Formula, Space group, System, Theory, Remark, Largest spin moment on one atom [μB], experiment
MnZnS2, P3m1, "(11-20) surface, 7.7 Å film", LDA, not the ground state, 4.752, -
SSe5Sn3, -, "Sb at the Se position (site 3 of 5) in a sheet, 1 in every 15 substituted", PBEsol, -, 0.138, -
wolframite-type MnMoO4, P2/c, -, vdW-DF-C09, not the ground state, 4.168, -
wurtzite MgTe, -, "neutral Mg monovacancy, cell size N_atoms = 36", PBE, -, 0.201, -
GeO6Te2, P2_1/c, "Cl at the O position (site 2 of 3), 1 in every 24 substituted", PBEsol, doubtful, 0.121, -
Al2GdO6Y, R32, -, HSEsol, -, 6.856, -
(001) wolframite NiO4W surface, -, 5.0 Å thick film, PBE, -, 1.565, -
AlInP2, P3m1, "neutral In monovacancy (site 1 of 2), cell size N_atoms = 32", LDA, -, 0.614, -
CdClHO, P6_3mc, "P at the O position, 1 in every 8 substituted", r2SCAN, doubtful, 0.066, -
AlFeP2S6, -, two-dimensional crystal, vdW-DF2, -, 2.946, -
H6LaNd, R-3m, -, PBE, -, 2.934, -
BInN2, P-4m2, "Pb at the In position, 1 in every 8 substituted", PBE, -, 0.129, -
ClCrO, -, two-dimensional crystal, LDA, -, 2.779, -
ZnSb2O4, P42/mbc, "Sn substituting for Sb, 1 in 8", PBEsol, -, 0.276, -
CdCl2-type Cl2Co, R-3m, -, LAK, -, 2.666, "ordered moment 3 μB (for Co, neutron diffraction)"
LiMgO4V, Cmcm, "neutral vanadium monovacancy, cell size N_atoms = 28", PBEsol+U, -, 1.273, -
zinc-blende AsGa, F-43m, "neutral As self-interstitial, cell size N_atoms = 32", RPBE, -, 0.233, -
Ga5AlN6, Cm, "neutral Ga vacancy (site 4 of 5), 36-atom cell", PBEsol, -, 0.441, -
HfO8TiZr2, Pm, "neutral interstitial H, cell size N_atoms = 24", PBE, doubtful, 0.481, -
Ge2N8Si2SnZr, Pm, "Al at the Ge position (site 1 of 2), 1 in every 6 substituted", HSE06+D3(BJ), -, 0.329, -
Na3MnCAsO7, P21/m, -, HSE06, -, 4.587, -
ClTe17Zn18, R3m, -, PBE, doubtful, 0.015, -
ScBi2FeO6, R3, -, r2SCAN, not the ground state, 3.869, -
AlGaP2, P-4m2, "neutral Ga-on-P antisite defect, cell size N_atoms = 32", PBE, -, 0.314, -
FeGaCl6, R3, -, rev-vdW-DF2, "doubtful: the run may have ended in a false, metastable or unconverged electronic or spin state", 0.936, -
(010) CoF4Na surface, Cmmm, 14.2 Å thick film, PBEsol, -, 2.940, -
CdCr2S4, I4_1/amd, -, BLYP, -, 2.803, "CdCr2S4 (normal cubic spinel, Fd-3m): ordered moment 3 μB (single crystal, for Cr, 2 K, SQUID magnetometry)"
Cr2LiNaO4, P-1, -, revPBE, -, 2.626, -
(100) AsLiMn surface, P4/nmm, 5.7 Å thick film, PBEsol, not the ground state, 2.774, -
O8Ti3Zr, C222, "neutral Ti monovacancy (site 2 of 2), cell size N_atoms = 36", r2SCAN, -, 0.988, -
AlAs3BGa, P3m1, "neutral Ga monovacancy, cell size N_atoms = 24", r2SCAN, -, 0.246, -
CoAuIn2, Cmmm, -, PBEsol, doubtful, 0.824, -